Simulation summary

Formula; Symmetry; System; Functional; Remark; Highest optical phonon frequency at Γ [cm⁻¹]; experiment
double perovskite MgPb2TeO6; #225; -0.75% equibiaxial strain in (001); PBEsol; without LO-TO splitting; 763; unstrained MgPb2TeO6 (Fm-3m): highest zone-centre phonon 761 cm⁻¹ (powder, Raman)
AgSbSeTe; P3m1; +2% biaxial strain in the (0001) plane, other dimensions held; MACE-MPA-0 (machine-learned potential); without LO-TO splitting; 133; -
Al2B2N3As; #38; -; PET-OMAD-S (machine-learned potential); without LO-TO splitting; 1060; -
LiAsSe2; #166; -; PBE; without LO-TO splitting; 268; -
wurtzite InAs; -; -; PW91; without LO-TO splitting; 201; InAs (P63mc): highest zone-centre phonon 217.2 cm⁻¹ (nanostructure, 78 K, Raman scattering)
Ca2HfZrO6; #87; -; SevenNet-0 (machine-learned potential); without LO-TO splitting; 807; -
Mg3As2; #224; +2.4% biaxial strain parallel to (001), zero out-of-plane strain; PBEsol; without LO-TO splitting; 345; -
ordered Na0.5Li0.5Se; #194; -; PET-OMat-S (machine-learned potential); without LO-TO splitting; 223; -
Ga2TeSe; P-3m1; -; PET-OMAD-S+D3(BJ) (machine-learned potential); without LO-TO splitting; 295; -
fluorite-type BaBr2; Fm-3m; -; PBEsol; without LO-TO splitting; 105; -
Y3TlZnP4; #215; -; LDA; without LO-TO splitting; 315; -
alpha-MoB2; -; -3% equibiaxial strain in (0001); PET-OMAD-S (machine-learned potential); without LO-TO splitting; 980; -